Within PET-OMAD-S (machine-learned potential), SnSb (space group Pmma) (m/n superlattice, m = 1, n = 1) is found to have a volume of 27.6 Å³ per atom. Experimentally, SnSb (Fm-3m) has a volume of 28.79 Å³/atom (diffraction).
ZrTaSTe<sub>3</sub> (space group P3m1) was studied in r2SCAN+D3(BJ), where its volume equals 26.9 Å³ per atom.
Nb<sub>2</sub>Ti<sub>2</sub>MoWCo<sub>2</sub> (space group Pma2) (m/n superlattice, m = 2, n = 2) was studied in PET-OMat-S (machine-learned potential), where its volume equals 15.2 Å³ per atom.
Pt2CuIn (space group I4/mmm) was studied in PBEsol, where its volume equals 15.1 Å³ per atom.
Within SevenNet-l3i5 (machine-learned potential), HgGeBi<sub>2</sub> (space group I-42d) is found to have a volume of 37.0 Å³ per atom.
MgNbCo2 (space group Fm-3m) was studied in HSE06 (remark: doubtful), where its volume equals 14.9 Å³ per atom.
rock-salt GaTe (space group Fm-3m) was studied in r²SCAN, where its volume equals 25.1 Å³ per atom. Measurements on GaTe (C2/m) find a volume of 29.94 Å³/atom (diffraction).
Sc<sub>6</sub>In<sub>2</sub>CN (space group P4/mmm) (m/n superlattice, m = 2, n = 2) was studied in PBEsol, where its volume equals 17.8 Å³ per atom.
TaWS4 (space group R3m) (2 + 2 superlattice) was studied in HSE06+D3(BJ), where its volume equals 17.3 Å³ per atom.
Within r²SCAN, SrMg<sub>3</sub>Ag<sub>2</sub> (space group P6/mmm) is found to have a volume of 24.1 Å³ per atom.
In3P2As (space group I-4m2) was studied in HSE06, where its volume equals 26.6 Å³ per atom.
BaCaSeTe (space group P2<sub>1</sub>/m) was studied in PBEsol, where its volume equals 33.0 Å³ per atom.
Ti<sub>2</sub>Fe<sub>3</sub>As<sub>2</sub> (space group R3m) was studied in MACE-MPA-0+D3(BJ) (machine-learned potential), where its volume equals 12.7 Å³ per atom.
Within PBEsol, NbVCr4 (space group Pmma) (2 + 2 superlattice) is found to have a volume of 12.8 Å³ per atom.
Pt<sub>2</sub>Pd<sub>2</sub>Ni<sub>2</sub>AlGa (space group Pmmm) (m/n superlattice, m = 1, n = 1) was studied in HISS (remark: doubtful), where its volume equals 13.8 Å³ per atom.
Within HSE06, CsCl-type PdAl is found to have a volume of 14.2 Å³ per atom.
Pd2Si (space group Fm-3m) was studied in r²SCAN, where its volume equals 15.4 Å³ per atom. Experimentally, Pd2Si (P-62m) has a volume of 13.94 Å³/atom (diffraction).
TiSnS<sub>4</sub> (space group C2/m) was studied in r2SCAN+D3(BJ), where its volume equals 21.3 Å³ per atom.
Within GFN1-xTB (tight binding), NaCl-type InAs is found to have a volume of 19.5 Å³ per atom. Measurements on InAs (F-43m) find a volume of 27.79 Å³/atom (diffraction).
Within PBEsol, Ag<sub>3</sub>In (space group I4/mmm) is found to have a volume of 17.7 Å³ per atom. As measured, Ag3In (Pm-3m) has a volume of 17.79 Å³/atom (diffraction).
YLuH<sub>2</sub>ClI<sub>3</sub> (space group P3m1) (m/n superlattice, m = 1, n = 1) was studied in LDA, where its volume equals 22.6 Å³ per atom.
Sc<sub>4</sub>SbAsS<sub>2</sub> (space group R-3m) (m/n superlattice, m = 1, n = 1) was studied in HSE06, where its volume equals 20.0 Å³ per atom.
HfZrTiAlN (space group Pmma) (m/n superlattice, m = 2, n = 2) was studied in HISS, where its volume equals 15.8 Å³ per atom.
Within SCAN, Pb2H2O2ClBr (space group P3m1) is found to have a volume of 19.0 Å³ per atom.
Mg<sub>2</sub>Zn<sub>2</sub>Cd<sub>2</sub>S<sub>4</sub>TeSe (space group Cm) (m/n superlattice, m = 1, n = 1) was studied in PBEsol, where its volume equals 24.1 Å³ per atom.
Within PBEsol, ZrNbMo<sub>2</sub>Ge<sub>2</sub> (space group Pmn2<sub>1</sub>) is found to have a volume of 16.4 Å³ per atom.
MoCo<sub>2</sub>Al<sub>3</sub> (space group P4/mmm) was studied in r²SCAN, where its volume equals 12.5 Å³ per atom.
AgAuIn4 (space group P-6m2) (1 + 1 superlattice) was studied in HSE12s, where its volume equals 22.9 Å³ per atom.
Within PET-OMat-S (machine-learned potential), Rb2CaMgSb2 (space group P-4m2) is found to have a volume of 38.1 Å³ per atom.
Within r²SCAN, LaYScGaC (space group Pmmm) (m/n superlattice, m = 1, n = 1) is found to have a volume of 23.1 Å³ per atom.
A15 Cr<sub>3</sub>Ge was studied in PBEsol, where its volume equals 11.6 Å³ per atom.
Cu4Ge2TeSSe4 (space group Cm, #8) ((1,1) superlattice) was studied in r²SCAN, where its volume equals 21.8 Å³ per atom.